tetragonal Ti₄RhAg (No. 123) was studied in PBEsol+DMFT, where its computed band gap equals 0.00 eV.
Within r²SCAN, tetragonal Ba₂TiTaO₆ (No. 123) is found to have a bulk modulus B of 181 GPa.
Within r²SCAN+D3(BJ), tetragonal V₂Se (No. 129) (keeping the Ta₂Se lattice) is found to have an avg. NN distance rNN of 2.572 Å and a d_avg (V site to first-shell neighbours) of 2.907 Å.
Within MACE-MPA-0 (machine-learned potential), Ta4Mo (R-3m) is found to have a G_Hill of 55.08 GPa, a VRH-averaged elastic modulus E of 152.7 GPa, a single-crystal elastic constant C11 of 290.1 GPa, a single-crystal elastic constant C12 of 182.9 GPa, a single-crystal elastic constant C13 of 192.5 GPa and a single-crystal elastic constant C33 of 300.8 GPa.
tetragonal Sn₃GeO₈ (No. 115) (P = 10 GPa) was studied in LDA, where its ε∞ (isotropic average) equals 3.796, its static refractive index n(0) averaged over directions equals 1.948 and its birefringence Δn (ne − no) equals 0.015.
Within HSE, BaSbO3 (R-3) (on the lattice of BaBiO3) is found to have a computed band gap of 1.64 eV. Measurements on unstrained BaSbO3 (breathing-distorted cubic perovskite, Fm-3m) find a smallest direct gap of 2.54 eV (powder, 300 K, diffuse reflectance spectroscopy).
Within GGA-PBEsol, orthorhombic Al₂PSb (No. 26) (P = 2 GPa) is found to have a mean atomic volume of 23.8 Å^3/atom.
Within r²SCAN, γ-lithium metaborate is found to have an ε∞ (isotropic average) of 2.812, a static refractive index n(0) averaged over directions of 1.677 and a birefringence Δn (ne − no) of 0.020.
tetragonal SrTiGe (No. 129) was studied in SevenNet-0 (machine-learned potential) (remark: doubtful: it relaxed to a cell whose proportions differ from the given one's by over 8%), where its bulk modulus B equals 21 GPa.
Within MACE-MPA-0 (machine-learned potential), tetragonal Rh₄Ni (No. 87) (P = 5 GPa) is found to have a lowest zone-center optical phonon frequency (negative if imaginary) of 137.8 cm⁻¹.
YTa2Si2C (P4/mmm) (on the lattice of YMo2Si2C) was studied in optB88-vdW, where its electronic DOS in a window of about ±0.2 eV centered on the Fermi energy equals 0.427 states/eV per atom.
Within GGA-PBEsol, orthorhombic SiGe (No. 44) (P = 1.5 GPa) is found to have a mean atomic volume of 22.1 Å^3/atom.
Within r²SCAN+D3(BJ)-ATM, Cs2HfCl4Br2 (I4/mmm) is found to have a static dielectric constant of 5.9.
Within r²SCAN, triclinic Ti₄Ta₄CrMo (No. 2) (-3.6% (001) biaxial strain) is found to have an electronic DOS in a window of about ±0.2 eV centered on the Fermi energy of 1.207 states/eV per atom, a strain energy of 38.28 meV atom⁻¹ and a direction-averaged in-plane stress σip (positive for tension) of -10.22 GPa.
Within GGA-PBEsol, TaIrAl (Imma) is found to have a mean atomic volume of 15.1 Å^3/atom.
Within GGA-PBEsol, YMn2In (R3m) (remark: doubtful) is found to have an electronic DOS in a window of about ±0.2 eV centered on the Fermi energy of 0.695 states/eV per atom, a ⟨vF⟩ of 2.129 10⁵ m/s, a spin polarization near EF of 29.12 % and a largest on-site spin moment of 2.132 Bohr magnetons.